Relaxed structures from a DFT study of interstitial P in YF3 (Pnma)

They can include metastable forms and reference structures, such as a clean host or a free molecule. Learned potentials proposed many of the starting structures, and made any amorphous part.

A periodic cell (F72PY24, charge -1), relaxed in DD-RSH-CAM:
97
Lattice="6.3732 -6.8609 4.3766 -6.3732 -6.8609 -4.3766 6.3732 0 -8.7532" pbc="T T T"
F 2.07 -6.437 -11.537
Y 2.244 -8.634 -10.754
F 0.975 -7.315 -9.366
F 2.912 -5.118 -9.287
Y 5.59 -1.766 -8.997
F 5.065 -6.312 -8.684
F 3.271 -8.594 -8.533
Y 0.841 -5.162 -8.505
F 5.297 -10.772 -8.29
F 5.381 -13.307 -8.163
F -1.04 -6.451 -8.203
F 5.403 -3.921 -8.163
F 2.152 -10.753 -7.161
F 2.144 -6.453 -7.209
F 8.569 -10.747 -7.138
F 8.405 -4 -7.122
F 2.19 -3.928 -7.076
F 0.14 -8.569 -6.969
P 6.356 -8.414 -6.982
F 6.489 -1.771 -6.973
F 6.458 -6.731 -6.935
Y 4.039 -12.017 -6.825
Y 4.043 -5.18 -6.829
Y 2.356 -8.593 -6.405
Y 2.363 -1.731 -6.278
F 6.203 -11.935 -6.165
Y 8.871 -8.635 -6.151
F -0.146 -5.174 -6.166
F -2.143 -7.331 -6.042
F 4.188 -2.976 -5.995
F 4.246 -0.454 -6.003
F 4.08 -9.934 -5.916
F 4.044 -7.244 -5.903
F 5.963 -4.84 -5.846
F 1.055 -9.882 -4.986
F 1.071 -7.323 -4.979
F 1.068 -3.027 -4.901
F 7.412 -2.972 -4.893
F 3.038 -12.076 -4.766
F 7.47 -9.892 -4.761
F -3.338 -5.183 -4.794
F 9.396 -5.206 -4.805
F 3.037 -5.117 -4.773
Y -0.815 -8.605 -4.728
F 7.529 -7.295 -4.73
Y 5.515 -1.753 -4.635
Y 5.467 -8.614 -4.46
Y 0.866 -12.035 -4.121
F -3.086 -8.638 -4.058
Y 0.864 -5.177 -4.126
Y 7.215 -5.164 -4.083
F 3.342 -1.723 -3.954
F -1.008 -10.761 -3.862
F 3.315 -8.612 -3.88
F 9.796 -8.623 -3.936
F -1.012 -6.462 -3.892
F -1.039 -3.913 -3.867
F 5.323 -10.779 -3.804
F 5.338 -6.441 -3.778
F 5.345 -3.827 -3.692
F 2.18 -10.768 -2.768
F 2.191 -6.45 -2.772
F 2.15 -13.31 -2.712
F 0.168 -8.614 -2.704
F 8.562 -6.421 -2.655
F 2.17 -3.889 -2.733
F 0.189 -1.765 -2.603
Y 4.033 -12.05 -2.454
F 6.537 -8.608 -2.474
Y -2.35 -5.19 -2.482
Y 4.031 -5.163 -2.455
Y 2.382 -8.621 -1.901
F -2.26 -7.389 -1.924
F -0.084 -5.159 -1.913
Y 2.349 -1.751 -1.916
F -0.15 -12.041 -1.812
F -2.268 -9.947 -1.789
F 6.235 -5.195 -1.766
F 4.244 -9.891 -1.653
F 4.233 -7.335 -1.62
F -2.037 -3.089 -1.607
F 4.224 -3.017 -1.637
F 1.014 -9.929 -0.697
F 1.008 -7.303 -0.71
Y -0.936 -8.613 -0.648
F 1.047 -3.041 -0.559
F 1.036 -0.475 -0.557
F 7.442 -7.332 -0.507
F 3.023 -5.157 -0.45
Y 5.554 -8.62 -0.249
Y 0.834 -11.997 0.241
Y 0.831 -5.266 0.167
F 3.43 -8.662 0.433
F 5.359 -6.457 0.534
F 2.387 -6.537 1.554
Y 4.04 -5.212 1.896
F 4.363 -7.337 2.784

A periodic cell (F72PY24, charge -2, net moment 1 μB), relaxed in DD-RSH-CAM with forces of up to 0.17 eV/Å left:
97
Lattice="6.3732 -6.8609 4.3766 -6.3732 -6.8609 -4.3766 6.3732 0 -8.7532" pbc="T T T"
F 2.086 -6.448 -11.517
Y 2.225 -8.664 -10.776
F 0.979 -7.307 -9.353
F 5.127 -6.273 -9.33
F 2.918 -5.138 -9.233
Y 5.563 -1.753 -8.99
F 3.314 -8.527 -8.543
Y 0.867 -5.157 -8.459
F 5.203 -10.936 -8.392
F -1.033 -6.447 -8.196
F 5.362 -3.922 -8.176
F 2.181 -6.45 -7.17
F 8.636 -6.524 -7.167
F 6.016 -6.219 -7.215
F 2.166 -10.765 -7.15
F 8.689 -10.815 -7.133
F 8.376 -3.99 -7.134
P 6.33 -8.779 -7.003
F 2.21 -3.946 -7.01
F 0.148 -8.521 -6.946
F 6.458 -1.801 -6.944
Y 4.053 -12.033 -6.797
Y 4.139 -5.175 -6.724
Y 2.36 -8.591 -6.408
Y 2.354 -1.736 -6.278
F 6.219 -11.958 -6.151
Y 8.81 -8.642 -6.185
F -0.129 -5.172 -6.175
F -2.128 -7.318 -6.023
F 4.175 -2.95 -5.967
F 4.241 -0.455 -5.975
F 4.006 -9.969 -5.86
F 4.048 -7.281 -5.853
F 5.923 -4.652 -5.632
F 1.038 -9.882 -4.991
F 1.096 -7.32 -4.961
F -3.402 -5.207 -4.885
F 1.071 -3.022 -4.882
F 3.025 -12.111 -4.752
F 7.46 -7.269 -4.772
F 9.336 -5.237 -4.823
F 7.466 -2.928 -4.824
F 7.542 -9.881 -4.671
Y -0.815 -8.594 -4.709
F 3.095 -5.106 -4.727
Y 5.527 -1.757 -4.613
Y 5.486 -8.597 -4.499
Y 0.849 -12.047 -4.076
F -3.162 -8.676 -4.118
Y 0.901 -5.16 -4.14
Y 7.219 -5.161 -4.032
F 3.339 -8.608 -3.854
F 9.78 -8.601 -3.923
F -0.97 -6.445 -3.882
F -1.064 -3.917 -3.885
F 3.363 -1.709 -3.92
F -1.012 -10.758 -3.836
F 5.342 -10.773 -3.807
F 5.335 -6.421 -3.751
F 11.754 -6.504 -3.75
F 5.375 -3.763 -3.554
F 2.196 -10.763 -2.802
F 2.228 -6.435 -2.764
F 2.154 -13.328 -2.717
F 0.201 -8.613 -2.72
F 8.57 -6.445 -2.658
F 2.238 -3.855 -2.733
F 0.184 -1.755 -2.602
Y 4.032 -12.049 -2.462
F 6.536 -8.608 -2.471
Y -2.251 -5.256 -2.354
Y 4.057 -5.154 -2.418
F -2.278 -7.565 -2.133
F 0.097 -5.018 -2.051
Y 2.4 -8.628 -1.904
Y 2.353 -1.739 -1.893
F -0.138 -12.081 -1.837
F -2.283 -9.989 -1.77
F 6.258 -5.222 -1.727
F 4.247 -9.9 -1.646
F 4.246 -7.34 -1.603
F -2.031 -3.07 -1.593
F 4.236 -3.009 -1.585
F 1.008 -9.966 -0.754
Y -0.919 -8.598 -0.682
F 1.063 -7.332 -0.719
F 1.017 -3.022 -0.561
F 7.433 -7.341 -0.497
F 1.017 -0.472 -0.544
F 3.07 -5.169 -0.407
Y 5.546 -8.631 -0.238
Y 0.825 -5.262 0.089
Y 0.848 -11.983 0.278
F 3.412 -8.642 0.428
F 5.336 -6.469 0.541
Y 3.997 -5.232 1.905
F 4.32 -7.327 2.776

A periodic cell (F72PY24, charge -3), relaxed in DD-RSH-CAM with forces of up to 0.12 eV/Å left:
97
Lattice="6.3732 -6.8609 4.3766 -6.3732 -6.8609 -4.3766 6.3732 0 -8.7532" pbc="T T T"
F 2.18 -6.464 -11.574
Y 2.405 -8.547 -10.657
F 2.88 -5.155 -9.369
F 1.096 -7.281 -9.269
Y 5.559 -8.529 -9.022
Y 5.524 -1.745 -8.993
F 3.347 -8.603 -8.371
Y 0.914 -5.021 -8.406
F -0.973 -6.418 -8.173
F 5.383 -6.377 -8.192
F 5.365 -3.876 -8.208
F 5.391 -13.302 -8.145
F 5.406 -10.711 -8.119
F 8.536 -10.742 -7.222
F 6.675 -8.515 -7.169
F 8.604 -3.784 -7.165
F 2.149 -10.799 -7.068
F 2.259 -6.43 -7.107
F 2.491 -3.989 -7.13
F 6.602 -1.706 -6.972
F 0.165 -8.587 -6.942
Y 4.168 -11.998 -6.712
Y 4.243 -5.223 -6.568
Y 2.316 -1.721 -6.354
Y 2.375 -8.582 -6.339
Y 8.74 -8.604 -6.334
F 6.512 -5.047 -6.334
F 4.296 -7.499 -6.193
F -0.113 -5.109 -6.213
F 6.314 -12.083 -6.124
F 4.191 -9.878 -5.971
F -2.207 -7.265 -6.048
F 4.394 -3.015 -5.981
F 4.302 -0.474 -5.961
F 7.329 -9.91 -5.225
F 7.428 -7.311 -5.064
F 1.025 -7.277 -4.982
F 0.979 -3.003 -4.989
F 9.407 -4.997 -4.926
F 7.483 -2.958 -4.91
F 2.988 -12.137 -4.813
F 1.22 -9.741 -4.823
F -3.295 -5.093 -4.784
F 2.921 -5.057 -4.796
Y -0.862 -8.676 -4.75
F 5.136 -6.065 -4.587
Y 5.613 -1.704 -4.645
Y 5.612 -8.517 -4.459
Y 0.813 -12.038 -4.32
Y 7.327 -5.197 -4.191
Y 0.812 -5.131 -4.133
F 5.206 -10.815 -3.955
F 9.715 -8.691 -3.976
F 3.437 -8.419 -3.965
F 3.504 -1.778 -3.983
F -1.044 -6.414 -3.886
F -1.058 -3.877 -3.868
F -2.828 -8.54 -3.785
F 5.446 -3.831 -3.789
F -0.904 -10.647 -3.552
F 9.023 -6.447 -3.061
F 6.962 -9.499 -3.014
F 2.234 -10.678 -2.807
F 2.123 -6.361 -2.817
F 2.031 -3.82 -2.798
F 0.111 -8.473 -2.654
F 2.128 -13.057 -2.586
Y -2.354 -5.148 -2.498
Y 4.049 -11.974 -2.439
Y 4.109 -5.113 -2.424
F -0.086 -1.787 -2.444
P 6.399 -6.847 -2.201
Y 2.183 -1.611 -2.211
Y 2.257 -8.558 -2.066
F -0.176 -5.128 -1.806
F 4.276 -9.757 -1.71
F -0.251 -12.042 -1.608
F -2.111 -9.814 -1.555
F -2.128 -7.231 -1.58
F -2.178 -3.05 -1.613
F 3.932 -2.846 -1.648
F 5.835 -4.194 -1.387
F 3.775 -7.248 -1.34
F 1.018 -9.845 -0.658
F 1.034 -7.254 -0.632
F 1.06 -2.958 -0.57
F 1.042 -0.457 -0.586
F 3.083 -5.005 -0.425
Y 5.47 -8.497 -0.21
Y 0.867 -12.027 0.245
F 7.663 -7.63 0.184
Y 0.901 -5.09 0.215
F 3.392 -8.698 0.526
F 5.371 -6.384 0.663
F 2.243 -6.402 1.535
Y 4.059 -5.091 1.933
F 4.182 -7.294 2.818

A periodic cell (F72PY24, charge -4, net moment 1 μB), relaxed in DD-RSH-CAM with forces of up to 0.11 eV/Å left:
97
Lattice="6.3732 -6.8609 4.3766 -6.3732 -6.8609 -4.3766 6.3732 0 -8.7532" pbc="T T T"
P 0.017 -6.86 -10.927
Y 2.323 -8.598 -10.693
F 3.051 -5.304 -9.117
Y 5.616 -8.587 -8.997
Y 0.784 -5.267 -8.795
Y 5.603 -1.611 -8.689
F 1.298 -7.675 -8.573
F 3.494 -8.663 -8.339
F 5.204 -3.96 -8.275
F 5.427 -10.707 -8.155
F 5.406 -6.438 -8.156
F -1.043 -6.439 -8.024
F 7.023 -2.693 -7.352
F 1.999 -10.715 -7.168
F 2.194 -3.846 -7.184
F 8.578 -10.78 -7.085
F 8.614 -6.456 -7.085
F 2.088 -6.248 -6.952
F 6.532 -8.618 -6.932
Y 4.073 -12.012 -6.808
F -0.107 -8.675 -6.81
Y 3.995 -5.151 -6.832
Y 2.14 -8.495 -6.584
Y 8.769 -8.599 -6.293
F 6.231 -5.13 -6.193
F 3.866 -9.715 -6.008
F 4.148 -7.293 -6.041
F 4.171 -2.982 -6.031
F -2.223 -7.323 -5.884
F -0.329 -5.209 -5.899
F 5.744 -11.051 -5.764
F 3.728 -0.417 -5.7
F 7.354 -7.311 -4.969
F 0.997 -3.019 -5.044
F 7.339 -3.04 -4.967
F 1.035 -9.851 -4.936
F 1.018 -7.348 -4.944
F -3.361 -5.023 -4.93
F 3.045 -11.888 -4.817
F 7.558 -9.791 -4.849
Y 5.49 -8.738 -4.756
F 3.044 -5.147 -4.772
F 9.267 -5.085 -4.789
Y -0.863 -8.63 -4.605
Y 5.428 -1.646 -4.628
F 11.463 -6.07 -4.549
Y 0.882 -11.981 -4.144
Y 0.849 -5.191 -4.109
Y 7.148 -5.162 -4.129
F 9.695 -8.448 -4.019
F -3.023 -8.72 -3.93
F 5.3 -6.435 -3.864
F -1.016 -10.76 -3.814
F 3.538 -8.565 -3.755
F 5.291 -3.905 -3.848
F 3.387 -1.861 -3.813
F -0.984 -6.475 -3.718
F -0.976 -3.87 -3.709
F 5.425 -10.689 -3.545
F -3.709 -6.472 -3.048
F 2.242 -13.284 -2.864
F 0.353 -1.68 -2.854
F 2.217 -10.665 -2.79
F 2.16 -6.499 -2.805
F 8.465 -6.389 -2.821
F 2.152 -3.911 -2.839
F 6.453 -8.514 -2.66
F 0.221 -8.602 -2.586
Y 3.997 -5.175 -2.494
Y 4.044 -11.981 -2.423
Y -2.204 -5.15 -2.29
Y 8.597 -8.599 -2.087
F 0.123 -11.935 -1.941
Y 2.394 -8.574 -1.877
Y 2.345 -1.768 -1.945
F 6.172 -5.148 -1.788
F -0.062 -5.234 -1.714
F -1.98 -9.897 -1.579
F -2.071 -7.358 -1.553
F 4.232 -7.25 -1.567
F 4.175 -3.085 -1.58
F -2.183 -3.046 -1.57
F 4.242 -9.838 -1.533
F 0.973 -3.063 -0.82
F 7.378 -7.273 -0.658
F 1.068 -0.443 -0.724
F 2.854 -5.187 -0.617
F 1.101 -9.844 -0.524
F 1.09 -7.314 -0.508
Y 5.545 -8.557 -0.262
Y 0.965 -12.1 0.24
F 3.346 -8.605 0.4
Y 0.901 -5.009 0.382
F 5.374 -6.402 0.57
F 2.526 -4.034 1.634
Y 4.249 -5.256 2.209
F 4.298 -7.499 2.579

A periodic cell (F72PY24, charge -5), relaxed in DD-RSH-CAM:
97
Lattice="6.3732 -6.8609 4.3766 -6.3732 -6.8609 -4.3766 6.3732 0 -8.7532" pbc="T T T"
F 2.178 -6.477 -11.579
Y 2.407 -8.545 -10.638
F 2.858 -5.169 -9.404
F 1.091 -7.284 -9.301
Y 5.566 -8.533 -9.041
Y 5.523 -1.743 -9
F 3.363 -8.579 -8.381
Y 0.9 -4.98 -8.379
F -0.952 -6.429 -8.172
F 5.4 -6.377 -8.202
F 5.363 -3.868 -8.222
F 5.403 -13.308 -8.098
F 5.405 -10.704 -8.1
F 6.746 -8.552 -7.266
F 8.531 -10.751 -7.216
F 2.539 -3.994 -7.197
F 8.604 -3.769 -7.176
F 2.221 -10.746 -7.088
F 2.244 -6.434 -7.134
F 0.194 -8.576 -6.953
F 6.604 -1.717 -6.99
Y 4.18 -11.974 -6.652
Y 4.253 -5.208 -6.568
F 6.504 -5.022 -6.358
Y 2.417 -8.565 -6.303
Y 8.742 -8.607 -6.345
F 4.309 -7.452 -6.202
F -0.143 -5.118 -6.202
F 6.34 -12.05 -6.117
F 4.204 -9.867 -5.99
F -2.193 -7.261 -6.021
F 4.394 -3.008 -5.979
F 10.526 -7.294 -5.875
F 4.291 -0.471 -5.941
F 7.44 -7.236 -5.255
F 7.386 -9.861 -5.171
F 1.003 -7.266 -4.983
F 9.396 -4.963 -4.952
F 0.984 -3.015 -4.964
F 2.859 -5.09 -4.893
F 7.494 -2.946 -4.924
F 3.057 -12.142 -4.75
F 1.237 -9.708 -4.812
Y -0.849 -8.715 -4.776
F -3.312 -5.117 -4.774
F 5.118 -6.035 -4.574
Y 5.618 -1.715 -4.642
Y 5.662 -8.38 -4.291
Y 7.349 -5.254 -4.134
Y 0.808 -5.12 -4.137
F 5.187 -10.848 -3.966
F 9.714 -8.687 -3.991
F 3.367 -8.414 -4.029
F -1.039 -6.411 -3.854
F -1.069 -3.888 -3.855
F 3.566 -1.744 -3.885
F 5.44 -3.82 -3.814
F -2.806 -8.526 -3.75
F -0.962 -10.696 -3.608
F 9.075 -6.424 -3.103
F 6.931 -9.627 -2.942
F 2.22 -10.689 -2.789
F 2.135 -6.364 -2.838
F 2.031 -3.826 -2.8
F 0.084 -8.506 -2.661
F 2.115 -13.105 -2.578
Y 4.008 -11.991 -2.476
Y -2.354 -5.15 -2.515
Y 4.194 -5.183 -2.351
F -0.078 -1.812 -2.421
P 6.397 -6.848 -2.199
Y 2.171 -1.627 -2.21
Y 2.243 -8.582 -2.128
Y 8.605 -8.512 -2.05
F -0.178 -5.117 -1.788
F 4.202 -9.81 -1.689
F -2.104 -9.805 -1.562
F -2.125 -7.218 -1.576
F -2.177 -3.066 -1.601
F 3.885 -2.84 -1.58
F -0.32 -12.003 -1.511
F 5.867 -4.067 -1.46
F 3.72 -7.273 -1.297
F 1.022 -9.852 -0.679
F 1.023 -7.248 -0.681
F 1.062 -2.966 -0.555
F 1.025 -0.457 -0.576
F 3.084 -5.009 -0.411
Y 5.45 -8.439 -0.269
Y 7.136 -5.314 -0.113
F 7.681 -7.661 0.171
Y 0.903 -5.092 0.223
Y 0.859 -12.023 0.263
F 3.406 -8.732 0.554
F 5.359 -6.459 0.855
F 2.273 -6.401 1.474
Y 4.057 -5.088 1.945

A periodic cell (F72PY24, charge -5, net moment 2 μB), relaxed in DD-RSH-CAM with forces of up to 0.12 eV/Å left:
97
Lattice="6.3732 -6.8609 4.3766 -6.3732 -6.8609 -4.3766 6.3732 0 -8.7532" pbc="T T T"
F 2.178 -6.476 -11.578
Y 2.408 -8.549 -10.643
F 2.871 -5.172 -9.388
F 1.092 -7.278 -9.3
Y 5.573 -8.532 -9.039
Y 5.501 -1.742 -8.988
F 3.359 -8.587 -8.382
Y 0.905 -4.975 -8.387
F -0.943 -6.422 -8.162
F 5.399 -6.378 -8.203
F 5.363 -3.875 -8.23
F 5.394 -13.307 -8.115
F 5.404 -10.7 -8.107
F 8.523 -10.761 -7.207
F 6.735 -8.539 -7.243
F 2.511 -3.996 -7.187
F 8.601 -3.765 -7.172
F 2.175 -10.759 -7.069
F 2.241 -6.437 -7.134
F 0.185 -8.579 -6.958
F 6.599 -1.706 -6.987
Y 4.158 -11.98 -6.688
Y 4.241 -5.195 -6.586
F 6.506 -5.025 -6.366
Y 2.395 -8.569 -6.315
Y 8.744 -8.603 -6.322
F 4.299 -7.463 -6.202
F -0.134 -5.115 -6.198
F 6.324 -12.061 -6.128
F 4.196 -9.864 -5.995
F -2.189 -7.258 -6.021
F 4.402 -3.008 -5.996
F 4.285 -0.436 -5.944
F 7.366 -9.887 -5.191
F 7.406 -7.269 -5.165
F 0.994 -7.273 -4.993
F 9.408 -4.937 -4.956
F 2.874 -5.102 -4.876
F 0.998 -3.057 -4.947
F 7.487 -2.938 -4.922
F 1.238 -9.717 -4.8
Y -0.853 -8.721 -4.768
F -3.307 -5.108 -4.773
F 3.076 -12.117 -4.733
Y 5.602 -1.697 -4.666
F 5.137 -6.028 -4.594
Y 5.6 -8.432 -4.358
Y 7.298 -5.201 -4.164
Y 0.824 -5.138 -4.113
F 5.187 -10.838 -3.977
F 9.683 -8.681 -4.016
F 3.348 -8.439 -4.048
F -1.04 -6.416 -3.855
F -1.061 -3.895 -3.856
F 3.551 -1.732 -3.905
F -2.819 -8.524 -3.765
F 5.425 -3.775 -3.834
F -0.941 -10.671 -3.587
F 9.063 -6.41 -3.149
F 6.899 -9.603 -2.973
F 2.228 -10.693 -2.784
F 2.139 -6.399 -2.835
F 2.023 -3.825 -2.784
F 0.1 -8.495 -2.65
F 2.126 -13.093 -2.577
Y 4.03 -11.988 -2.463
Y -2.356 -5.147 -2.511
Y 4.257 -5.215 -2.415
F -0.081 -1.81 -2.412
P 6.396 -6.85 -2.196
Y 2.185 -1.639 -2.193
Y 2.266 -8.576 -2.094
Y 8.545 -8.482 -1.987
F -0.173 -5.128 -1.791
F 4.248 -9.798 -1.707
F -2.097 -9.795 -1.57
F -2.126 -7.22 -1.576
F -2.176 -3.069 -1.604
F 3.914 -2.838 -1.591
F -0.308 -12.016 -1.535
F 5.901 -4.091 -1.429
F 3.732 -7.289 -1.25
F 1.022 -9.855 -0.671
F 1.031 -7.249 -0.664
F 1.027 -0.456 -0.576
F 1.063 -2.959 -0.549
F 3.115 -5.015 -0.384
Y 5.497 -8.494 -0.236
Y 7.198 -5.263 -0.044
F 7.661 -7.668 0.192
Y 0.925 -5.092 0.21
Y 0.853 -12.024 0.262
F 3.394 -8.758 0.56
F 5.392 -6.427 0.765
F 2.25 -6.407 1.513
Y 4.054 -5.092 1.923
F 4.175 -7.288 2.84

A periodic cell (F72PY24, charge +1), relaxed in HSE06:
97
Lattice="6.3732 -6.8609 4.3766 -6.3732 -6.8609 -4.3766 6.3732 0 -8.7532" pbc="T T T"
F 0.528 -7.929 -11.509
F 2.252 -6.39 -11.436
Y 2.458 -8.54 -10.469
Y 5.462 -1.665 -9.332
F 0.976 -7.351 -9.142
F 3.006 -5.211 -9.143
Y 5.599 -8.574 -9.011
Y 0.803 -5.169 -8.526
Y -0.925 -8.597 -8.398
F 5.224 -3.985 -8.355
F 3.389 -8.569 -8.315
F 5.364 -10.71 -8.221
F 5.355 -6.467 -8.185
F -1.117 -6.388 -8.223
F 2.028 -3.907 -7.172
F 8.479 -10.734 -7.1
F 2.108 -6.476 -7.063
F 8.443 -6.348 -7.08
F 8.455 -3.756 -7.054
F 2.144 -10.724 -7.04
F 6.495 -8.565 -6.951
Y 4.024 -11.936 -6.905
Y 3.96 -5.218 -6.887
F 0.25 -8.582 -6.666
P 5.526 -1.957 -6.665
Y 8.647 -8.561 -6.356
F 6.202 -12.079 -6.217
Y 2.412 -8.581 -6.164
F 6.161 -5.05 -6.176
F -2.067 -7.333 -6.07
F -0.158 -5.189 -6.15
F 4.475 -0.628 -6.143
F 4.274 -9.862 -6.026
F 4.254 -7.292 -6.01
F 3.934 -3.069 -6.017
F 7.374 -9.862 -4.95
F -5.343 -7.226 -5.044
F 1.032 -2.997 -4.955
F 3.056 -12.061 -4.854
F 7.397 -7.279 -4.912
F 1.098 -9.865 -4.793
F 1.093 -7.298 -4.778
F -3.324 -5.157 -4.764
F 3.017 -5.184 -4.781
F 9.407 -5.083 -4.778
Y 5.537 -8.572 -4.651
F 7.473 -2.976 -4.747
Y -0.823 -8.564 -4.523
Y 0.871 -12.019 -4.115
F 9.59 -8.583 -4.135
Y 0.857 -5.139 -4.098
Y 7.215 -5.135 -4.128
F -3.028 -8.572 -3.967
F 3.359 -8.578 -3.974
F 11.62 -6.411 -3.954
F 3.263 -1.663 -3.964
F -1.055 -10.717 -3.87
F -1.037 -3.861 -3.858
F 5.288 -3.922 -3.851
F 5.32 -10.729 -3.832
F -1.054 -6.418 -3.829
F 5.333 -6.431 -3.823
F 2.189 -13.289 -2.753
F 8.616 -6.462 -2.751
F 2.175 -10.742 -2.711
F 2.16 -6.403 -2.668
F 2.173 -3.839 -2.703
F 6.441 -8.587 -2.6
F 0.177 -1.719 -2.65
F 0.159 -8.578 -2.509
Y -2.328 -5.132 -2.456
Y 4.038 -11.981 -2.413
Y 4.033 -5.17 -2.427
Y 8.557 -8.613 -2.055
Y 2.361 -8.572 -1.904
Y 2.368 -1.704 -1.869
F -0.163 -11.976 -1.816
F -0.114 -5.134 -1.817
F 6.261 -5.127 -1.815
F -2.186 -2.97 -1.78
F 4.323 -2.938 -1.737
F -2.095 -9.848 -1.646
F 4.239 -9.842 -1.645
F -2.062 -7.292 -1.619
F 4.24 -7.285 -1.643
F 7.403 -7.301 -0.609
F 1.089 -9.864 -0.521
F 1.082 -7.283 -0.506
F 0.978 -2.938 -0.516
F 3.04 -5.069 -0.354
Y 5.518 -8.567 -0.278
Y 0.854 -12.024 0.252
Y 0.808 -5.114 0.267
F 3.311 -8.555 0.363
F 5.341 -6.405 0.512
Y 4 -5.092 1.875
F 4.156 -7.252 2.588

A periodic cell (F72PY24, charge +1), relaxed in DD-RSH-CAM with forces of up to 0.16 eV/Å left:
97
Lattice="6.3732 -6.8609 4.3766 -6.3732 -6.8609 -4.3766 6.3732 0 -8.7532" pbc="T T T"
F 0.509 -7.93 -11.484
F 2.247 -6.377 -11.428
Y 2.454 -8.543 -10.473
Y 5.472 -1.651 -9.353
F 0.971 -7.354 -9.143
F 3.007 -5.204 -9.14
Y 5.596 -8.574 -9.012
Y 0.799 -5.169 -8.548
Y -0.894 -8.6 -8.382
F 3.388 -8.571 -8.324
F 5.248 -4.02 -8.345
F 5.377 -10.706 -8.219
F 5.368 -6.477 -8.174
F -1.095 -6.396 -8.189
F 1.999 -3.919 -7.198
F 2.142 -10.723 -7.055
F 8.493 -10.733 -7.105
F 2.115 -6.477 -7.076
F 8.455 -6.346 -7.085
F 8.467 -3.77 -7.059
F 6.503 -8.565 -6.961
Y 4.016 -11.92 -6.93
Y 3.955 -5.211 -6.894
P 5.506 -1.927 -6.669
F 0.247 -8.586 -6.64
Y 8.647 -8.563 -6.354
F 6.179 -12.07 -6.215
Y 2.401 -8.58 -6.159
F 6.141 -5.062 -6.153
F 4.513 -0.627 -6.182
F -0.174 -5.186 -6.118
F 3.884 -3.041 -6.07
F 4.255 -9.853 -6.028
F -2.074 -7.337 -6.044
F 4.235 -7.294 -6.006
F 7.351 -9.853 -4.962
F -5.339 -7.234 -5.043
F 1.016 -2.987 -4.973
F 3.044 -12.066 -4.889
F 7.374 -7.284 -4.917
F 1.098 -9.863 -4.789
F 1.086 -7.298 -4.774
F -3.325 -5.16 -4.757
F 2.998 -5.175 -4.81
F 9.405 -5.084 -4.777
F 7.469 -2.975 -4.754
Y 5.524 -8.574 -4.662
Y -0.822 -8.568 -4.51
F 9.565 -8.573 -4.167
Y 0.886 -12.021 -4.125
Y 0.863 -5.133 -4.095
Y 7.211 -5.135 -4.137
F -3.015 -8.569 -3.95
F 3.359 -8.578 -3.979
F 11.642 -6.399 -3.962
F -1.035 -10.721 -3.85
F 3.318 -1.667 -3.919
F 5.324 -10.743 -3.825
F -1.04 -6.417 -3.809
F 5.334 -6.423 -3.812
F -1.025 -3.861 -3.84
F 5.305 -3.915 -3.817
F 2.209 -13.285 -2.76
F 8.623 -6.465 -2.768
F 2.197 -10.753 -2.721
F 2.184 -6.397 -2.679
F 2.193 -3.845 -2.708
F 6.414 -8.589 -2.619
F 0.184 -1.713 -2.649
F 0.161 -8.575 -2.504
Y -2.324 -5.13 -2.453
Y 4.052 -11.983 -2.393
Y 4.046 -5.167 -2.407
Y 8.515 -8.626 -2.109
Y 2.359 -8.576 -1.904
Y 2.378 -1.706 -1.869
F -0.164 -11.983 -1.806
F -0.111 -5.137 -1.813
F 6.256 -5.135 -1.801
F -2.184 -2.965 -1.768
F 4.313 -2.939 -1.705
F -2.107 -9.844 -1.64
F 4.227 -9.839 -1.629
F -2.079 -7.294 -1.61
F 4.228 -7.292 -1.628
F 7.397 -7.319 -0.629
F 1.084 -9.859 -0.53
F 1.077 -7.287 -0.517
F 0.971 -2.93 -0.525
Y 5.513 -8.571 -0.27
F 3.046 -5.077 -0.348
Y 0.859 -12.02 0.248
Y 0.814 -5.121 0.261
F 3.317 -8.555 0.372
F 5.363 -6.402 0.518
Y 4.012 -5.091 1.873
F 4.155 -7.253 2.585
